| formula | symmetry | case | experiment | functional | remark | result |
|---|---|---|---|---|---|---|
| MgCr2SnO6 | R3 | on the lattice of MnCr2SnO6 | - | DFT (PBEsol) | - | largest spin moment on one atom 2.548 μB |
| 1T-PdSe2 | P-3m1 | +2% uniaxial strain along [0001] | unstrained PdSe2 (Pbca): volume = 21.20 Å³/atom (diffraction) | rev-vdW-DF2 | - | volume 20.7 Å³ per atom |
| CsNaCdSnS4 | I-4 | - | - | revPBE0+SOC | - | volume 30.2 Å³ per atom |
| rhombohedral TiBaO3 | - | (11-20)-plane biaxial strain: +0.8% | unstrained TiBaO3 (R3m): volume = 12.85 Å³/atom (diffraction) | BEEF-vdW | - | volume 13.8 Å³ per atom |
| Al2ScCNO | R-3m, #166 | +3% uniaxial strain parallel to [11-20] | - | SevenNet-l3i5+D3(BJ) (machine-learned potential) | - | volume 11.2 Å³ per atom |
| GaAlP2O8 | C2, #5 | - | - | vdW-DF | - | volume 13.9 Å³ per atom |
| NbV3C4 | Pmmm | - | - | vdW-DF2 | - | volume 10.2 Å³ per atom |
| Al3Ga2CuMg3 | P-62m, #189 | - | - | DFT (r2SCAN) | - | resistivity at 300 K 8.9 μΩ cm |
| SnCo4Mn3 | I4/mmm, #139 | - | - | DFT (r2SCAN) | - | lowest optical phonon at the zone centre (negative if imaginary) 159.6 cm⁻¹ |
| NiIr | R-3m, #166 | - | - | DFT (r2SCAN) | - | density 16.50 g/cm³; mean distance to the nearest neighbour 2.572 Å; lattice constant a 2.658 Å; lattice constant c 12.38 Å; mean distance from the Ni site to its 12 nearest neighbours 2.615 Å |
| Ga4NSb3 | Pmm2, #25 | - | - | PET-MAD-S 1.6 (machine-learned potential) | - | lowest optical phonon at the zone centre (negative if imaginary) -67.58 cm⁻¹ |
| α-Ti | P63/mmc, #194 | (10-10)-plane biaxial strain: +0.5% | unstrained Ti (P63/mmc): band gap = 0 eV (a metal, no gap) | PBEsol+DMFT | - | computed band gap 0.00 eV |
| Mg2Si2P3Sb | C2 | - | - | DFT (PBEsol) | - | volume 22.6 Å³ per atom |
| RbCdCl3 | P63/mmc | +1.5% biaxial strain in the (10-10) plane, other dimensions held | - | ωB97X | - | computed band gap 9.61 eV |
| Al4NAs3 | Pmm2 | - | - | GFN1-xTB (tight binding) | without LO-TO splitting | top optical phonon 495 cm⁻¹ |
| Ga7P4As3 | R3m, #160 | - | - | mBEEF | doubtful: it includes the strain energy of another functional's geometry | energy of formation -0.44 eV per atom |
| SnGeO4 | I-4m2, #119 | (001)-plane biaxial strain: -0.8% | - | GW (G0W0 from r²SCAN) | - | computed smallest direct gap 4.242 eV |
| HgCu2Sr2O2Se2 | I4/mmm, #139 | - | - | HISS | - | elastic constant C33 84.09 GPa; elastic constant C44 19.77 GPa; Poisson's ratio (Hill average) 0.337; longitudinal speed of sound in a polycrystal 3.977 km/s; transverse speed of sound in a polycrystal 1.970 km/s; elastic Debye temperature 247.7 K |
| AlCrMn | P4/nmm, #129 | - | - | DFT (PBEsol) | - | lowest optical phonon at the zone centre (negative if imaginary) 165.1 cm⁻¹ |
| YBaSe2F | P4/mmm, #123 | - | - | DFT (LDA) | - | hole mass (harmonic mean over directions) 0.435 m_e |
| Al3NbTi2 | Cmmm, #65 | - | - | hybrid DFT (HSE06) | - | volume 16.1 Å³ per atom |
| InAu3Zr4 | P4/mmm, #123 | - | - | hybrid DFT (HSE06) | - | energy of formation -0.45 eV per atom |
| Kr | Pm-3n, #223 | - | - | r²SCAN+D3(BJ)-ATM+SOC | - | volume 49.7 Å³ per atom |
| V2Hg2O7 | C2/m, #12 | - | - | DFT (PBEsol) | - | hole mass (harmonic mean over directions) 1.573 m_e |
| Al2B4AsP3Sb2 | Cm, #8 | - | - | DFT (PBEsol) | - | volume 16.9 Å³ per atom |
| beta-GaSe | P63/mmc | - | volume = 24.13 Å³/atom (diffraction) | PET-OMat-S+D3(BJ) (machine-learned potential) | - | volume 24.3 Å³ per atom |
| ZnCuBa2 | R3m, #160 | 4.5 GPa | - | hybrid DFT (HSE06) | without LO-TO splitting | top optical phonon 158 cm⁻¹ |
| FeV2 | Cmcm, #63 | - | - | MACE-MPA-0 (machine-learned potential) | without LO-TO splitting | top optical phonon 253 cm⁻¹ |
| AuMn2Ge | P4/mmm, #123 | - | - | DFT (r2SCAN) | doubtful; without LO-TO splitting | top optical phonon 212 cm⁻¹ |
| Pb2Sn2S2TeSe | Pm, #6 | +2.4% uniaxial strain parallel to [100] | - | r²SCAN+rVV10 | - | volume 28.8 Å³ per atom |
| TiWCrC3 | P3m1 | - | - | r²SCAN+rVV10 | - | net moment 0.37 μB per atom |
| Sc4AuZn3 | P4/mmm | - | - | DFT (LDA) | - | density of states within about 0.2 eV of the Fermi level 0.774 states/eV per atom |